First-principles data

Calculations on MgSnO₂(OH)₂ (C2/m) with DFT-HSE06 yield a calculated smallest direct band-gap energy Eg,dir of 5.11 eV.
Calculations on SrCa₂GeI₂ (C2/m) with DFT-HSE06 yield a calculated smallest direct band-gap energy Eg,dir of 1.31 eV.
Calculations on Co₆Ta₂Mo₂O₁₇ (R32) with r2SCAN+U+rVV10 yield an exfoliation energy (E_exf) of 26.9 meV/Å².
Calculations on Co₂Pd (I4/mmm) with DFT-r2SCAN yield a total magnetic moment per atom of 1.40 μB per atom.
With r2SCAN+D4, we obtain for BiSbO₄(OH)₂ (P1) a D_calc of 6.04 g/cm³ and a formation energy with respect to competing phases of 188 meV atom⁻¹.
Calculations on CsSmS₂ (P6₃/mmc) with r2SCAN+rVV10 yield a compression modulus of 46 GPa.
Calculations on HfRe (Pm-3m) with DFT-PBEsol yield a D_calc of 17.79 g/cm³, a formation energy with respect to competing phases of 9 meV atom⁻¹ and a N(EF) of 0.62 per eV per atom.
Calculations on SrPdIn₂(1 1 2) surface (Cmcm) with DFT-r2SCAN yield a work function φ of 3.55 eV.
Calculations on Sc2Nb2AlC2Br (P63/mmc) with DFT-r2SCAN yield a D_calc of 5.44 g/cm³, a formation energy with respect to competing phases of 80 meV atom⁻¹, a cohesive energy per atom of 5.98 eV atom⁻¹ and a N(EF) of 0.23 per eV per atom.
When Bi2S3 (orthorhombic, Pnma) is measured, the band gap is 1.3 eV. With r2SCAN+rVV10, we obtain for Bi₂S₃ (bismuth sulfide) (P2₁/c) a calculated E_gap of 0.90 eV.
Calculations on K2Sn2O3 (Pmna) with DFT-HSE06 yield a calculated smallest direct band-gap energy Eg,dir of 1.51 eV and a calculated band gap including spin-orbit coupling of 1.49 eV.
Calculations on CaGdTl₂ (P4/mmm) with DFT-r2SCAN yield a cell volume per atom of 28.1 A^3/atom.
With DFT-r2SCAN, we obtain for Ru3RhSi4 (Im-3m) a shear modulus G of 106 GPa and a Young's modulus (Y) of 280 GPa.
Calculations on manganese metagermanate ilmenite with DFT-HSE06 yield a total magnetic moment per atom of 0.00 μB per atom.
With G0W0 with the Bethe-Salpeter equation (from r2SCAN), we obtain for ordered Mg₀.₅Zn₀.₅O (I4₁/amd) a lowest G₀W₀-BSE excitation energy at Q = 0 of 5.35 eV and a calculated exciton binding energy included in the optical gap of 0.27 eV.
With DFT-r2SCAN, we obtain for a dilute Cu solute in Ti3VC4 (Cmmm) a Cu solution energy E_sol of 2.52 eV, a dissolution energy of copper at saturation of 2.52 eV, a misfit volume of Cu of 9.6 Å³ and an excess of the dissolution enthalpy at saturation over its element-referenced value of 0.00 eV.
With DFT-r2SCAN, we obtain for PdSi23O48 (C2) a calculated E_gap of 0.62 eV.
With DFT-r2SCAN, we obtain for Nb₂Fe₂CoSi (Cmcm) a cell volume per atom of 13.4 A^3/atom.
With DFT-r2SCAN, we obtain for Hf4Zr3SbO16 (P1) a formation energy from the elements of -3.44 eV atom⁻¹.
Calculations on the (0001) surface of Zr2Pb2C (P-3m1) with DFT-r2SCAN yield a work function φ of 4.84 eV.
With DFT-r2SCAN, we obtain for Cu₂Au₁₃ (P-1) a D_calc of 17.68 g/cm³, a formation energy with respect to competing phases of 13 meV atom⁻¹, a cohesive energy per atom of 3.49 eV atom⁻¹ and a N(EF) of 0.26 per eV per atom.
With DFT-r2SCAN, we obtain for V₅ReSi₂ (P-4m2) a D_calc of 8.02 g/cm³, a formation energy with respect to competing phases of -40 meV atom⁻¹, a cohesive energy per atom of 5.62 eV atom⁻¹ and a N(EF) of 0.42 per eV per atom.
With r2SCAN+U, we obtain for SnV₉O₂₅ (P-1) a compression modulus of 39 GPa.
With r2SCAN+rVV10, we obtain for OsInGa₂ (P4₂/mnm) a compression modulus of 126 GPa.